Simulation summary

r2SCAN+D3(BJ) predicts that C4H12F4O2S2Sn2 [P-1] (at 4.5 GPa) has an average volume per atom of 9.4 Å3/atom. In the lab, C4H12F4O2S2Sn2 (P-1) at ambient pressure shows a volume of 11.90 Å³/atom (100 K, diffraction).

DFT-r2SCAN predicts that Pb5Cd3O8 [Cm, No. 8] has a conduction-band effective mass of 1.20 mₑ.

DFT-r2SCAN gives Cr4SrSe8 [R-3m, No. 166] (FM) a net magnetic moment μ of 0.82 Bohr magnetons per atom.

DD-r2SCANH gives In2Ca3O6 [I4/mmm, No. 139] a calculated minimum direct band gap of 4.627 eV.

HSE06+D3(BJ) gives TaZrSe2Te2 [P-3m1, No. 164] an average volume per atom of 23.8 Å3/atom.

GW (G0W0@r2SCAN) predicts that Ga2Sr2Se5 [Ima2, No. 46] (fixed Sr2In2Se5 cell) has a calculated minimum direct band gap of 0.772 eV.

DFT-PBEsol gives IrRhGe4 [P4/mmm] an average volume per atom of 17.0 Å3/atom.

DFT-PBEsol gives ordered Fe3Al0.75Ga0.25 [Imm2, No. 44] (AFM, alternating (010) planes) an average volume per atom of 11.1 Å3/atom.

DFT-r2SCAN gives InS [Pnnm] (+1.12% shear strain between [010] and [100]) a photon energy at which the absorption coefficient reaches 10 μm⁻¹ of 2.308 eV, a reflectance at 589 nm of 30.49 %, a refractive index at a wavelength of 589 nm of 3.466, an imaginary refractive index (589 nm) of 0.036, a refractive index at a wavelength of 193 nm of 1.763 and an imaginary refractive index (193 nm) of 1.867.

DFT-r2SCAN predicts that FeAu [P4/mmm] has a longitudinal sound velocity vl (polycrystalline) of 4.008 km/s, a polycrystalline shear wave velocity of 1.863 km/s and a Debye temperature derived from elastic moduli of 252.9 K.

rev-vdW-DF2 gives MoW2Se6 [P-6m2, No. 187] (P = 1.5 GPa) a conduction-band effective mass of 0.52 mₑ.

DFT-PBEsol gives Tl2TaTi3C2 [P3m1, No. 156] (P = 3 GPa) an average volume per atom of 14.7 Å3/atom.

DFT-HSE06 gives ordered TiS0.5Te1.5 [Pm, No. 6] (remark: doubtful: it includes the strain energy of another functional's geometry) a ΔHf of -0.98 eV atom⁻¹.

DFT (LDA) gives a sheet of Hf4ZrSe10 (+3% biaxial strain in its plane) a calculated minimum direct band gap of 1.235 eV.

r2SCAN+D3(BJ) predicts that Mn2SrO8 [P-3m1, No. 164] has a calculated density of 3.227 g/cm³, a mean distance to the closest neighbouring atom of 1.670 Å, a lattice parameter a of 6.231 Å, a lattice constant c of 4.981 Å and a mean distance d_avg of the 6 nearest atoms from the Sr site of 2.487 Å.

DFT-r2SCAN predicts that CaVSe3 [Pnma] has a net magnetic moment μ of 0.20 Bohr magnetons per atom.

DFT-PBEsol predicts that Tl2BaCd2Se4 [C2/m] has a calculated VBM–CBM gap of 1.22 eV.

vdW-DF2 gives Ge6SSeTe4 [P-3m1] an average volume per atom of 28.9 Å3/atom.

DFT-r2SCAN predicts that La-326 [I4/mmm, No. 139] (+1.2% (001) biaxial strain) has a calculated VBM–CBM gap of 0.00 eV.

DFT-HSE06 predicts that cubic YOH [F-43m] has a calculated VBM–CBM gap of 5.02 eV. In the lab, YOH (fcc) shows an optical gap of 3.6 eV (film, direct allowed transitions, approximate value).

DFT-r2SCAN gives HfTi3O8 [Cm] (+1% biaxial strain in the (001) plane) an average volume per atom of 12.2 Å3/atom.

BEEF-vdW gives Rb2NaBi [P63/mmc] (remark: doubtful: the result may have an error that comes from the set-up or the analysis) a lowest zone-centre optic mode frequency (negative when imaginary) of -32.77 cm⁻¹.

GAM gives Pd8Pt4ScZr3 [I4/mmm, No. 139] an average volume per atom of 16.7 Å3/atom.

DFT-r2SCAN gives Au3Cr [Pm-3m, No. 221] (-1% (001) biaxial strain) an average volume per atom of 17.0 Å3/atom.